Simulation summary

HSE06 run on GaAlB3N5 (space group R3m) finished: calculated bandgap = 3.7 eV
r²SCAN run on Zn3NCl2I (space group Pm) finished: calculated bandgap = 1.8 eV
HSE06 run on Ba3ZnO (space group Pm-3m, No. 221) finished: calculated bandgap = 0.0 eV
SCAN run on ZnWN2 (space group P63/mmc, No. 194), under biaxial strain of -2.25% in the (10-10) plane finished: calculated bandgap = 0.6 eV
HISS run on Ga2Al4N3As3 (space group Cm, No. 8), +0.8% uniaxial deformation along [100] (remark: doubtful) finished: calculated bandgap = 0.6 eV
SCAN run on SnMgSeTe (space group P63mc, No. 186) finished: calculated bandgap = 0.9 eV
DD-r2SCANH run on CdMg4S4Se (space group I-4m2), -1.5% biaxial strain in the (110) plane finished: calculated bandgap = 4.6 eV
HSE06 run on SnGe4C (space group I-4m2, No. 119), pressure: 1 GPa finished: calculated bandgap = 0.0 eV
HSE06 run on Mo2Ru2CoIrSi6 (space group Fmm2, No. 42) finished: calculated bandgap = 0.0 eV
HSE06 run on ordered CdIn1.5Al0.5O4 (space group R-3m, No. 166) finished: calculated bandgap = 2.7 eV
PBEsol+DMFT run on TiSi2O6 (space group P-31m) finished: calculated bandgap = 3.8 eV
LDA run on Ag3Ga (space group Pm-3m, No. 221), under biaxial strain of +0.8% in the (111) plane finished: calculated bandgap = 0.0 eV
WC run on ScAlN2 (space group C2/m) finished: calculated bandgap = 0.7 eV
AM05 run on Ga4As2PSb (space group I-4) finished: calculated bandgap = 0.4 eV
PBEsol run on In2C3N6 (space group R32) finished: calculated bandgap = 2.0 eV
HSE06 run on L12 FePd3, pressure: 2.5 GPa finished: calculated bandgap = 0.0 eV; vs expt.: FePd3 (Pm-3m) at ambient pressure: band gap 0 eV (a metal, no gap)
PBEsol run on HfNi3 (space group Pm-3m, No. 221), in the HfIr3 lattice finished: calculated bandgap = 0.0 eV
HISS+SOC run on SrAu2O4 (space group I41/a, No. 88), in the BaAu2O4 lattice finished: calculated bandgap = 4.0 eV
HSEsol run on B3N2As (space group C222), on the lattice of B3N2P finished: calculated bandgap = 1.4 eV
HSEsol run on LuMo2Si2 (space group I4/mmm) finished: calculated bandgap = 0.0 eV
r2SCAN+SOC run on Hg2GeTe4 (space group I-4, No. 82), under +3.38% shear between [001] and [100] finished: calculated bandgap = 0.2 eV; vs expt.: unstrained Hg2GeTe4 (I-4): band gap 0.4 eV (polycrystal, Goldsmid-Sharp estimate from the measured Seebeck maximum)
PBEsol run on HfCu2 (space group I4/mmm) finished: calculated bandgap = 0.0 eV
PBE0+SOC run on ordered Mg0.4Zn0.6S0.4Te0.6 (space group R3m, No. 160) finished: calculated bandgap = 2.0 eV
DD-r2SCANH run on BaZnTe2O7 (space group Ama2, No. 40) finished: calculated bandgap = 4.7 eV
HSE06+D3(BJ) run on HfMoS4 (space group R3m) finished: calculated bandgap = 0.0 eV
PBEsol run on CaPtMnSi2 (space group I-4m2) finished: calculated bandgap = 0.0 eV
TPSSh run on ScAgTe2 (space group P-4m2, No. 115) finished: calculated bandgap = 1.9 eV
HSE06 run on HgZn4Se3Te2 (space group R3m) finished: calculated bandgap = 0.4 eV
vdW-DF3-opt1 run on Ge7C (space group Cm, No. 8) finished: calculated bandgap = 0.0 eV
HISS run on Hf2NbN (space group Cmmm, No. 65) finished: calculated bandgap = 0.0 eV
HSE06 run on chalcopyrite magnesium silicon arsenide, biaxially strained by +3% in the (001) plane, cell otherwise fixed finished: calculated bandgap = 1.8 eV; vs expt.: unstrained MgSiAs2 (I-42d): band gap 1.83 eV
GW (G₀W₀@r2SCAN) run on Be3Cd2Zn2Se7 (space group R3m, No. 160) finished: calculated bandgap = 2.4 eV